Computed values

Crystal & Space group & System & Method & Remark & Result & lab value \\
\hline
triclinic TaNbW$_2$BC & P1 & - & hybrid DFT (HSE06) & - & density of states N(E) averaged over approximately E$_F$ ± 0.4 eV 0.298 states/eV per atom; mixing energy relative to TaNbW$_2$C$_2$ and TaNbW$_2$B$_2$ in the Pm structure -18.67 meV/atom & - \\
tetragonal GeSe$_2$ & I4$_1$/amd & - & DFT (LDA) & - & density of states N(E) averaged over approximately E$_F$ ± 0.2 eV 0.314 states/eV per atom & - \\
tetragonal ZrTiSi & I4/mmm & - & DFT (r2SCAN) & - & electrical resistivity at 300 K 38.9 μΩ·cm & - \\
rhombohedral Ga$_6$AlP$_5$As$_2$ & R3m & - & DFT (PBEsol) & - & softest optical mode frequency at q = 0 (negative if unstable) 41.03 cm^-1; κ$_l$,avg (300 K) 35.49 W m-1 K-1; phonon thermal conductivity κ$_{ph}$ in the plane normal to c at 300 K 40.27 W m-1 K-1; lattice contribution to the c-axis thermal conductivity at 300 K 25.95 W m-1 K-1; isotopically pure lattice thermal conductivity κ$_{pure}$ at 300 K, averaged over x, y and z 36.63 W m-1 K-1 & - \\
orthorhombic LaRhIn$_2$ & Cmcm & - & rev-vdW-DF2 & - & calculated E$_{gap}$ 0.00 eV & - \\
tetragonal AlBN$_2$ & P$\bar{4}$m2 & (110) in-plane biaxial strain of +1.5%, no out-of-plane cell relaxation & TM & - & calculated E$_{gap}$ 3.05 eV & - \\
cubic V$_3$Al & Pm$\bar{3}$n & under uniaxial strain of +0.75% in the [110] direction & hybrid DFT (HSE06) & - & magnetization M 0.49 μB/atom & - \\
cubic V & Fd$\bar{3}$m & - & DFT (r2SCAN) & - & density of states N(E) averaged over approximately E$_F$ ± 0.2 eV 1.404 states/eV per atom; direction-averaged Drude plasma frequency 3.487 eV; mean ρ$_0$ × λ over crystal directions 9.967 10⁻¹⁶ Ω m² & V (Im-3m): plasma energy 5.16 eV (Drude fit by eye to infrared optical constants) \\
trigonal PdHgS$_2$ & P3m1 & - & MACE-MPA-0 (machine-learned potential) & without LO-TO splitting & maximum zone-center phonon frequency (no LO-TO splitting) 272 cm^-1 & - \\
InGaS2 & Pmn21 & - & DFT (LDA) & - & cell volume per atom 20.4 Å³/atom & - \\
monoclinic MgCu$_2$SiSeTe$_3$ & Cm & - & hybrid DFT (HSE06) & - & calculated minimum vertical band gap 1.652 eV; reciprocal of the direction-averaged inverse hole effective mass 0.333 m₀ & - \\
tetragonal NaRhGa & P4/nmm & - & LDA+U & - & density of states N(E) averaged over approximately E$_F$ ± 0.2 eV 0.349 states/eV per atom & - \\
orthorhombic SrEuAu$_2$P$_2$ & Imm2 & - & DFT (PBEsol) & - & calculated E$_{gap}$ 0.00 eV & - \\
WCu2 & P6/mmm & - & MACE-MPA-0 (machine-learned potential) & - & E$_{form}$ 0.33 eV per atom & - \\
tetragonal ScNb$_2$Al & P4/mmm & - & optB88-vdW & doubtful & mean carrier speed at the Fermi energy 2.686 10⁵ m/s & - \\
rhombohedral InGeSb$_2$ & R$\bar{3}$m & - & OFR2 & - & cell volume per atom 25.5 Å³/atom & - \\
elpasolite Cs$_2$NaInF$_6$ & - & - & SevenNet-l3i5 (machine-learned potential) & - & softest optical mode frequency at q = 0 (negative if unstable) 66.88 cm^-1 & - \\
trigonal HgSnSe & P3m1 & - & MS-PBEl & doubtful: the gap is so narrow that the bands may be inverted & average electron effective mass 0.23 m₀ & - \\
rhombohedral Ra$_2$LaSbO$_6$ & R$\bar{3}$ & under uniaxial strain of -1.5% in the [11$\bar{2}$0] direction & DFT (r2SCAN) & doubtful; without LO-TO splitting & maximum zone-center phonon frequency (no LO-TO splitting) 727 cm^-1 & - \\
tetragonal ZnAc$_2$O$_4$ & I4/mmm & - & SCAN & doubtful: it includes the strain energy of another functional's geometry & E$_{form}$ -3.07 eV per atom & - \\
orthorhombic Li$_2$GeSSe$_2$ & Cmc2$_1$ & - & DFT (r2SCAN) & - & average electron effective mass 0.68 m₀ & - \\
tetragonal MgZnHg$_2$S$_4$ & I$\bar{4}$2m & - & hybrid DFT (HSE06) & - & cell volume per atom 23.5 Å³/atom & - \\
tetragonal Hf$_2$CrIn & P4/mmm & under uniaxial strain of +2.4% in the [100] direction & hybrid DFT (HSE06) & - & calculated E$_{gap}$ 0.00 eV & - \\
rhombohedral Zr$_3$N$_4$ & R$\bar{3}$m & - & DFT (r2SCAN) & - & E$_{form}$ -1.76 eV per atom & - \\